Simulation summary

HfMoCN (P3m1, no. 156), -2.4% biaxial strain in the (0001) plane by MACE-MPA-0 (machine-learned potential) => atomic volume 11 A^3/atom
InGaSeTe (P-6m2) by PET-MAD-S 1.6+D3(BJ) (machine-learned potential) => wavenumber of the lowest-lying optical phonon at the Brillouin zone centre (negative if imaginary) 17.97 cm-1
ScLiSn (F-43m, no. 216) by PBE => D(E) averaged from about 0.2 eV below to about 0.2 eV above E<sub>F</sub> 0.199 states/eV per atom, Fermi velocity averaged over the Fermi surface 3.759 10⁵ m/s, isotropic shear modulus μ (Hill approximation) 32.23 GPa, VRH Young's modulus 80.27 GPa, C<sub>11</sub> 85.12 GPa, C<sub>12</sub> 36.29 GPa
SiC<sub>3</sub> (P-4m2, no. 115) by SCAN => atomic volume 8 A^3/atom
α-Na<sub>2</sub>MoO<sub>4</sub>, +1% biaxial strain in the (001) plane by r2SCAN => wavenumber of the lowest-lying optical phonon at the Brillouin zone centre (negative if imaginary) 116.1 cm-1, orientationally averaged electronic relative permittivity ε<sub>r</sub>,∞ 2.789, orientationally averaged refractive index in the long-wavelength limit 1.670, n<sub>e</sub> − n<sub>o</sub> -0.006 [observed: unstrained Na2MoO4 (Fd-3m): refractive index = 1.714 (powder, at 589 nm, grain immersion)]
K<sub>2</sub>PdC<sub>2</sub> (P-3m1, no. 164), -1.2% uniaxial strain along [0001] by PET-MAD-S 1.6 (machine-learned potential) => wavenumber of the lowest-lying optical phonon at the Brillouin zone centre (negative if imaginary) 66.79 cm-1
NiSi2 (Fm-3m), -2.4% biaxial strain in the (110) plane, other dimensions held by LDA => average nearest-neighbor distance 2.269 Å, d<sub>min</sub>(Si–first shell) 2.269 Å, longest Si bond length in the first coordination shell 2.290 Å
PbRuSe4 (Cmmm) by r2SCAN => D(E) averaged from about 0.4 eV below to about 0.4 eV above E<sub>F</sub> 0.902 states/eV per atom, maximum site-projected spin moment 1.154 μB
Y6InGaN8 (C2/m) by SevenNet-l3i5 (machine-learned potential) (remark: without LO-TO splitting) => maximum zone-center phonon frequency (no LO-TO splitting) 575 cm-1
CaYPS (P4/mmm, no. 123) by PBEsol => unit-cell parameter a 3.964 Å, unit cell dimension c 5.642 Å, D<sub>calc</sub> 3.598 g cm⁻³, average nearest-neighbor distance 2.803 Å, d<sub>min</sub>(Y–first shell) 2.803 Å, longest Y bond length in the first coordination shell 2.821 Å
InGaAlP<sub>3</sub> (Cm, no. 8) by HSE06@PBE => calculated min. direct gap 2.250 eV
NbMo (Cmmm) by PBE => longest Nb bond length in the first coordination shell 2.808 Å
Cr<sub>4</sub>Co<sub>3</sub>AgO<sub>12</sub> (Im-3, no. 204) by r2SCAN => magnetic moment per atom 0.2 μB/atom
W2SiGe (Pmmm) by PET-OMat-S (machine-learned potential) => atomic volume 15 A^3/atom
ZrSi (P6<sub>3</sub>/mmc, no. 194), -0.8% biaxial strain in the (0001) plane by PET-OMat-S (machine-learned potential) => atomic volume 21 A^3/atom [observed: unstrained ZrSi (Cmcm): volume = 17.49 Å³/atom (diffraction)]
RbSnClI<sub>2</sub> (P4/mmm, no. 123), at 4 GPa by HSE06 => calculated E<sub>gap</sub> 0.0 eV
SiC (P3m1) by PBEsol => calculated min. direct gap 2.746 eV [observed: SiC (3C, F-43m): smallest direct gap = 6.0 eV (298 K)]
CuFeBr<sub>4</sub> (Cmmm, no. 65) by PBE => atomic volume 26 A^3/atom
1T-SnSe2 (P-3m1), -0.75% uniaxial strain along [1-100] by HSE06@PBE => calculated E<sub>gap</sub> 0.9 eV [observed: unstrained SnSe2 (1T layered hexagonal (trigonal), P-3m1): band gap = 1.21 eV (77.6 K, scanning tunneling spectroscopy)]
PdAuSn<sub>8</sub> (C222, no. 21) by TPSS => D(E) averaged from about 0.2 eV below to about 0.2 eV above E<sub>F</sub> 0.377 states/eV per atom
Mn<sub>3</sub>GaN (Pm-3m, no. 221) by PBEsol => magnetic moment per atom 0.6 μB/atom
CaCu5-type LaNi<sub>5</sub>, at 8 GPa by SevenNet-l3i5 (machine-learned potential) => atomic volume 14 A^3/atom [observed: LaNi5 (P6/mmm) at ambient pressure: volume = 14.42 Å³/atom (diffraction)]
LiBO2 (P21/c), at 4 GPa by PW91 (remark: doubtful) => electron band mass 2.01 mₑ
ordered Zr<sub>0.5</sub>Ti<sub>0.5</sub>N (P4/mmm, no. 123), at 3 GPa by PBE => D(E) averaged from about 0.2 eV below to about 0.2 eV above E<sub>F</sub> 0.425 states/eV per atom, Fermi velocity averaged over the Fermi surface 7.130 10⁵ m/s